[r2SCAN] triclinic KBiCu2S3 in #2: E_f = -0.59 eV/atom
[r²SCAN0] Lu3Al5O12 in Ia-3d: E_f = -3.63 eV/atom
[r²SCAN+rVV10] alpha-gallium(III) phosphate in #152: E_f = -2.35 eV/atom; vs expt.: formation enthalpy -1413 kJ/mol, or -2.441 eV/atom (trigonal)
[r²SCAN+rVV10] orthorhombic SrRhP in #62: E_f = -1.03 eV/atom
[r2SCAN] triclinic ordered LaSe1.75S0.25 in #1: E_f = -2.04 eV/atom
[r2SCAN] orthorhombic SrGd2O4 in #62: E_f = -3.51 eV/atom
[r2SCAN] monoclinic Ag3Ga(PO4)2 in #12: E_f = -1.68 eV/atom
[r2SCAN] MoPt3 in Pmmn: E_f = -0.30 eV/atom
[r²SCAN+rVV10] La3MgO in Pm-3m: E_f = -1.33 eV/atom
[r²SCAN+U] orthorhombic Ra2MnTiO5 in #46: E_f = -2.86 eV/atom
[r2SCAN] tetragonal dititanium nitride in #129: E_f = -1.37 eV/atom; vs expt.: Ti2N (P42/mnm): formation enthalpy -397.4 kJ/mol (handbook value quoted as experimental)
[r²SCAN+rVV10] hexagonal Ca3SbN in #194: E_f = -1.31 eV/atom
[r2SCAN] tetragonal strontium zinc tungstate in #87: E_f = -2.71 eV/atom
[r²SCANh] monoclinic tantalum(V) oxide in #5: E_f = -2.68 eV/atom; vs expt.: Ta2O5 (β): formation enthalpy -489 kcal/mol, or -3.029 eV/atom (powder, 298.15 K, combustion bomb calorimetry)
[r²SCAN+rVV10] monoclinic AuIn3O6 in #12: E_f = -1.18 eV/atom
[r2SCAN] Mn3Sn2 in Pnma: E_f = -0.06 eV/atom
[r2SCAN] trigonal Al2V4O9 in #165: E_f = -2.84 eV/atom
[r²SCAN+U] orthorhombic Gd4Mo4O11 in #55: E_f = -2.78 eV/atom
[HSE06+D3] monoclinic Sr2Mg(BO3)2 in #12: E_f = -3.01 eV/atom
[r2SCAN] orthorhombic ordered Hf0.5Ti0.5Si2 in #38: E_f = -0.55 eV/atom
[r²SCAN+rVV10] rhombohedral aluminium monosulfide in #160: E_f = -1.01 eV/atom
[r2SCAN] MgFe4 in I4/m: E_f = 0.15 eV/atom
[r²SCAN+rVV10] cubic NiZnSn in #216: E_f = -0.17 eV/atom
[r²SCAN+rVV10] monoclinic Rb5Bi2Sb2 in #12: E_f = -0.52 eV/atom